DFT results

Task: estimate the vdW-DF3-opt1 result for Ni5Cu4In2Sb (P3m1).
Answer: calculated band gap 0.00 eV

Task: estimate the DFT (PBEsol) result for Cd5S4Se (R3m) (-0.5% biaxial strain in the (0001) plane).
Answer: volume 25.3 Å³ per atom

Q: What does PET-OMat-S (machine-learned potential) give for InAg<sub>4</sub>Y (No. 65)?
A: The volume is 21.5 Å³ per atom.

Q: What does PET-OMat-S (machine-learned potential) give for Zn<sub>5</sub>Be<sub>2</sub>Se<sub>2</sub>Te<sub>5</sub> (No. 160)?
A: The shear modulus (Hill average) is 24.80 GPa, the Young's modulus (Hill average) is 63.59 GPa, the elastic constant C11 is 82.74 GPa, the elastic constant C12 is 32.55 GPa, the elastic constant C13 is 26.54 GPa and the elastic constant C33 is 101.3 GPa.

Q: What does HSE06 hybrid DFT give for C14 Laves phase Cr<sub>2</sub>Ti (3 GPa)?
A: The density of states within about 0.4 eV of the Fermi level is 0.431 states/eV per atom.

Q: What does DFT-LDA give for PuS (No. 221)?
A: The volume is 18.4 Å³ per atom.
Measurements on PuS (Fm-3m) find a volume of 21.14 Å³/atom (diffraction).

Task: estimate the DFT-LDA result for Pt3Al (Pm-3m) (-1.6% biaxial strain in the (110) plane).
Answer: volume 14.1 Å³ per atom

Task: estimate the r2SCAN meta-GGA result for Sn<sub>8</sub>PdAgNi<sub>4</sub> (No. 12) (-3% (001) biaxial strain, out-of-plane dimension fixed).
Answer: density of states within about 0.4 eV of the Fermi level 0.301 states/eV per atom, energy relative to the unstrained cell 28.30 meV/atom and mean in-plane stress, positive in tension -8.393 GPa

Task: estimate the HSE06 hybrid DFT result for ZnBe<sub>3</sub>Te<sub>3</sub>S (No. 46).
Answer: energy relative to the R3m order 4.011 meV/atom

Q: What does MGGAC give for RbKZnTe (F-43m)?
A: The hole mass (harmonic mean over directions) is 0.526 m_e.

Task: estimate the DFT (PBEsol) result for Fe<sub>5</sub>Ge (No. 164).
Answer: formation energy -0.11 eV per atom

Q: What does r2SCAN meta-GGA give for In<sub>6</sub>Ag<sub>2</sub>AuPd (No. 3)?
A: The calculated band gap is 0.00 eV.

Task: estimate the DFT (PBEsol) result for PtCs<sub>2</sub>IClBr<sub>2</sub> (No. 6).
Answer: bulk modulus 9 GPa

Q: What does DFT (PBEsol) give for Au<sub>8</sub>Ni<sub>3</sub> (No. 12)?
A: The volume is 15.2 Å³ per atom.

Task: estimate the SG4 result for SbSeCl (No. 5) (remark: doubtful: it includes the strain energy of another functional's geometry).
Answer: formation energy -0.38 eV per atom

Task: estimate the r2SCAN+D3(BJ) result for C<sub>6</sub>H<sub>21</sub>BN<sub>3</sub>P (No. 9).
Answer: formation energy -0.19 eV per atom

Q: What does BLYP give for Pb<sub>2</sub>CaTe<sub>3</sub> (No. 71) (ε = +1% along [010], all other strain components zero)?
A: The hole mass (harmonic mean over directions) is 0.179 m_e.

Task: estimate the HSE06 hybrid DFT result for SnY<sub>4</sub>Mg<sub>3</sub> (No. 166) (ε = -2.4% along [11-20], all other strain components zero).
Answer: calculated band gap 0.00 eV

Task: estimate the r2SCAN meta-GGA result for MoNb<sub>3</sub>Si<sub>2</sub> (No. 42).
Answer: density 7.551 g/cm³, mean distance to the nearest neighbour 2.591 Å, lattice constant a 5.084 Å, lattice constant b 8.592 Å, lattice constant c 8.677 Å and mean distance from the Nb site to its 15 nearest neighbours 3.003 Å

Q: What does r2SCAN+D3(BJ) give for Sn<sub>2</sub>ZrS<sub>6</sub> (No. 163)?
A: The mean electron effective mass is 0.53 electron masses.

Task: estimate the HSE06 hybrid DFT result for ordered Ta<sub>0.5</sub>Nb<sub>0.5</sub> (No. 129) (remark: doubtful: it includes the strain energy of another functional's geometry).
Answer: energy relative to the Fd-3m order -8.655 meV/atom

Task: estimate the PET-OMat-S (machine-learned potential) result for Al<sub>5</sub>FeRe<sub>4</sub> (No. 123).
Answer: lowest optical phonon at the zone centre (negative if imaginary) 66.69 cm⁻¹

Q: What does DFT (PBEsol) give for Cr<sub>2</sub>Y<sub>2</sub>C<sub>3</sub> (No. 12) ((001) in-plane biaxial strain of +2%)?
A: The volume is 13.4 Å³ per atom.

Task: estimate the HSE06 hybrid DFT result for HfTi2Ni4Sb4 (Ama2).
Answer: density 8.133 g/cm³, mean distance to the nearest neighbour 2.496 Å, lattice constant a 8.349 Å, lattice constant b 8.348 Å, lattice constant c 11.67 Å and mean distance from the Ni site to its 7 nearest neighbours 2.535 Å

Q: What does r2SCAN+D3(BJ) give for C<sub>2</sub>H<sub>6</sub>Zn (No. 14)?
A: The volume is 9.3 Å³ per atom.
Experimentally, it has a volume of 10.61 Å³/atom (150 K, diffraction).

Task: estimate the PET-MAD-S 1.6 (machine-learned potential) result for AlInB<sub>2</sub>P<sub>4</sub> (No. 156).
Answer: volume 16.9 Å³ per atom

Task: estimate the r2SCAN meta-GGA result for InCa<sub>2</sub> (No. 189) (remark: doubtful).
Answer: density of states within about 0.2 eV of the Fermi level 0.482 states/eV per atom

Q: What does GAM give for C12H16Cl2AuN4O2 (P-1) ((001)-plane biaxial strain: -1.6%) (remark: doubtful: the average over energy may be far from the value at the Fermi level itself, and can even change the other way)?
A: The density of states within about 0.4 eV of the Fermi level is 0.073 states/eV per atom.

Task: estimate the r2SCAN meta-GGA result for NbTi<sub>2</sub>CrN<sub>4</sub> (No. 160).
Answer: density of states within about 0.2 eV of the Fermi level 0.392 states/eV per atom, spin polarisation near the Fermi level 4.09 % and largest spin moment on one atom 2.666 μB

Q: What does MACE-MPA-0 (machine-learned potential) give for Mo<sub>3</sub>B<sub>4</sub> (No. 71)?
A: The formation energy is -0.44 eV per atom.

Q: What does DFT (PBEsol) give for alpha-NbO<sub>2</sub> (No. 88) ([001], [110] shear strain component = +1.2%)?
A: The lowest optical phonon at the zone centre (negative if imaginary) is 65.28 cm⁻¹.

Q: What does r2SCAN meta-GGA give for Zn<sub>2</sub>CoMn (No. 139)?
A: The net magnetic moment is 1.25 μB per atom.